Computed values

InCl3 (C2/m) was studied in r²SCAN, where its density equals 3.27 g/cc, its energy above the lowest-energy combination of other phases equals -342 meV/atom and its cohesive energy equals 2.97 eV atom⁻¹. As measured, InCl3 (C2/m) has a density of 3.46 g/cm³ (298 K) and a cohesive energy of 2.92 eV per atom (heats of formation). Within HSE06, NaTaO3 (Pnma) is found to have a calculated smallest direct band-gap energy Eg,dir of 3.83 eV and a calculated energy gap including spin-orbit interaction of 3.83 eV. Measurements on it find a band gap of 4.0 eV (perovskite, powder, solid-state synthesis at 850 °C) and a band gap of 4.0 eV (perovskite, powder, diffuse reflectance). Pd8Ge (I4/mmm) was studied in r²SCAN, where its mean atomic volume equals 14.8 Å³ per atom. Interstitial C in InGaO2 (R-3m) was studied in r²SCAN, where its ΔV on adding one C atom equals 19.9 Å3 and its net spin moment change of the simulation cell after inserting one carbon atom equals 0.00 μ_B. The (001) surface of Cu2MgSiTeSe3 (Cm) was studied in r²SCAN, where its surface energy σ equals 0.31 J/m2. Within RPA, on RPBE's structures, the (001) surface plane of Sr3Pd2P3 (Cmcm) is found to have a hydrogen adsorption energy in the random phase approximation of -0.30 eV, a RPA adsorption energy of CO of -1.43 eV and an E_ads(H) − E_ads(CO) (RPA) of 1.13 eV. Within r²SCAN, the (10-13) surface of Zr4Al3 (P6/mmm) is found to have a surface energy σ of 1.96 J/m2. Within r²SCAN, YSb3Se6 (P21/m) is found to have a r2SCAN electronic dielectric constant of 11.48. The (011) surface plane of Cu2ZnSiSe3S (Pc) was studied in r²SCAN, where its surface energy σ equals 0.31 J/m2. Ba8La15LuO32 (R-3m) was studied in HSE06, where its mean atomic volume equals 20.2 Å³ per atom. The (111) surface plane of SrY2Te4 (P2/m) was studied in r2SCAN+rVV10, where its surface energy σ equals 0.44 J/m2. Within r2SCAN+rVV10, realgar (As4S4) is found to have a G of 8 GPa and an elastic modulus of 20 GPa.